DFT results

Formula	Symmetry	Case	Method	Remark	Result	observed
intermetallic CdPbSn	Fmmm, orthorhombic	-	DFT (PBE)	-	N(E) within ~0.2 eV of EF 0.444 states/eV per atom	-
cadmium copper oxide CdCu3O4	-	2D sheet	DFT (PBEsol)	doubtful	WF 5.10 eV	-
Cu2GaAlTe4	I-4	-1.2% uniaxial strain along [100]	MACE-MPA-0+D3(BJ) (machine-learned potential)	-	mean atomic volume 27.0 Å³/atom	-
ordered Ta0.5Nb0.5P	Imm2, orthorhombic	-	rev-vdW-DF2	-	bulk modulus B0 199 GPa	-
Al4BiAs2Sb	R3m, rhombohedral	-	MACE-MPA-0 (machine-learned potential)	-	bulk modulus B0 56 GPa	-
calcium titanium manganese oxide Ca2Ti2MnO8	C2/m, monoclinic	+1% equibiaxial strain in (001)	DFT (PBEsol)	-	longest center-to-vertex distance in the Ti coordination polyhedron 2.094 angstrom; εzz (z normal to the (001) plane) -0.989 %	-
potassium tin chloride KSn2Cl5	I4/mcm, tetragonal	at 1 GPa	DFT-LDA	-	mean atomic volume 23.5 Å³/atom	-
TiN (titanium nitride)	-	cell parameters taken from ZrN	DFT (PBEsol)	-	elastic modulus C44 127.8 GPa; ν_VRH 0.129; vL (polycrystal) 6.836 km s⁻¹; vt (polycrystal) 4.463 km s⁻¹; θD from elastic constants 639.5 K	unstrained TiN (B1, Fm-3m): Debye temperature 636 K (calorimetric, computed per mole of metal atoms, not per mole of all atoms, low-temperature specific heat); unstrained TiN (cubic, Fm-3m): Poisson's ratio 0.19
TaTe2 (tantalum ditelluride)	R-3m, rhombohedral	-	DFT-LDA	-	basal-plane ρλ 11.49 10⁻¹⁶ Ω m²; ρ0λ along c 35.59 10⁻¹⁶ Ω m²	-
PbCaTi2O6	P4/mmm	-	DFT (PBE)	-	cell length a 3.923 angstrom; unit-cell parameter c 7.859 angstrom; volumetric mass density 6.028 g/cm^3; mean nearest-neighbour distance 2.111 angstrom	-
AlBAs2	R3m	-	GW (G₀W₀@PBEsol)	-	calculated energy gap 0.99 eV	-
Sc2AsPO8	I-4m2	+3% uniaxial strain along [100], other dimensions held	DFT (PBE)	doubtful	CBM effective mass 0.90 m0	-
LaTaO4	P-4m2	on the lattice of LuTaO4	LAK	-	harmonic mean of the directional hole effective masses 1.145 m0	-
ordered W0.5Mo0.5B2	P-3m1, trigonal	+1.2% equibiaxial strain in (0001)	MACE-MPA-0 (machine-learned potential)	-	strain-induced change in total energy 5.227 meV atom⁻¹; mean biaxial stress (tension positive) 7.396 GPa	-
cubic niobium monocarbide	-	at 4.5 GPa	CHGNet 0.3.0 (machine-learned potential)	-	mean atomic volume 11.3 Å³/atom	NbC (Fm-3m) at ambient pressure: volume 11.16 Å³/atom (diffraction)
hexagonal germania	-	-	DFT (PBEsol)	-	energy relative to the P3221 phase 0.00 meV atom⁻¹	-
Al2AsSb	P3m1	+2% uniaxial strain along [0001]	DFT (PBE)	doubtful: the gap is so narrow that the bands may be inverted	harmonic mean of the directional hole effective masses 0.177 m0	-
AgBiPCl	-	2D sheet, -1% in-plane biaxial strain	r2SCAN meta-GGA	doubtful	ionization potential (IP) 4.03 eV	-
TiSi3C4	P3m1	-	DFT (PBEsol)	doubtful	CBM effective mass 1.14 m0	-
Pb3F5I	Cmc2_1, orthorhombic	-	SevenNet-l3i5 (machine-learned potential)	doubtful: it relaxed to a cell whose proportions differ from the given one's by over 8%	mean atomic volume 22.5 Å³/atom	-
Nb2O5	I4/mmm	at 7.5 GPa	PET-OMat-S (machine-learned potential)	-	mean atomic volume 18.6 Å³/atom	Nb2O5 (C2/c) at ambient pressure: volume 11.91 Å³/atom (diffraction)
ordered MgSe0.75S0.25	Pm-3m, cubic	-	optB88-vdW	-	mean atomic volume 20.4 Å³/atom	-
vacancy-ordered double perovskite cesium hafnium iodide	-	+2% equibiaxial strain in (110)	r2SCAN meta-GGA	-	lowest optical-branch frequency at the BZ center (negative for an imaginary mode) 10.20 cm⁻¹; average ε∞ 3.653; directionally averaged long-wavelength refractive index 1.911	-
K2GaBO4	F-43m, cubic	-	r2SCAN meta-GGA	-	cell length a 7.547 angstrom; volumetric mass density 3.441 g/cm^3; mean nearest-neighbour distance 1.927 angstrom	-
Ir3Ga	Pm-3m	-	AM05	-	mean atomic volume 14.0 Å³/atom	-
SbNbTe4	P-6m2, hexagonal	-	DFT-LDA	-	N(E) within ~0.2 eV of EF 0.760 states/eV per atom	-
lithium gallium oxide Li3GaO3	R32, rhombohedral	-	MACE-MPA-0 (machine-learned potential)	-	mean atomic volume 14.3 Å³/atom	-
GdAlO3 (gadolinium aluminate)	R-3c, rhombohedral	[1-100] axis strained uniaxially by +2%	DFT (PBE)	doubtful: the cells may differ in a second way, such as a distortion that only some of them made, so their differences needn't come from the stated change	cell length a 5.408 angstrom; unit-cell parameter c 12.85 angstrom; volumetric mass density 7.210 g/cm^3; mean nearest-neighbour distance 1.987 angstrom; minimum distance from O to its nearest neighbors 1.898 angstrom; longest center-to-vertex distance in the O coordination polyhedron 1.952 angstrom	unstrained GdAlO3 (perovskite, Pnma): density 7.44 g/cm³
hafnium titanium nitride HfTiN	Cmmm, orthorhombic	[010] axis strained uniaxially by +2.4%	r²SCAN+SOC	-	N(E) within ~0.2 eV of EF 0.434 states/eV per atom	-
yttrium scandium aluminum nitride YSc2AlN4	I-4m2, tetragonal	+0.75% equibiaxial strain in (001)	PET-OMat-S (machine-learned potential)	-	strain-induced change in total energy 1.490 meV atom⁻¹; mean biaxial stress (tension positive) 2.648 GPa	-
L10 NiCu	P4/mmm	+4.5% biaxial strain in the (100) plane, other dimensions held	EAM (force field)	without LO-TO splitting	top zone-centre optical mode 218 cm⁻¹	-
Mg3Pb5S7Se	R3m	+0.8% biaxial strain in the (0001) plane	r2SCAN meta-GGA	-	cell length a 4.044 angstrom; unit-cell parameter c 80.36 angstrom; volumetric mass density 6.183 g/cm^3; mean nearest-neighbour distance 2.842 angstrom; minimum distance from Mg to its nearest neighbors 2.687 angstrom; longest center-to-vertex distance in the Mg coordination polyhedron 2.777 angstrom	-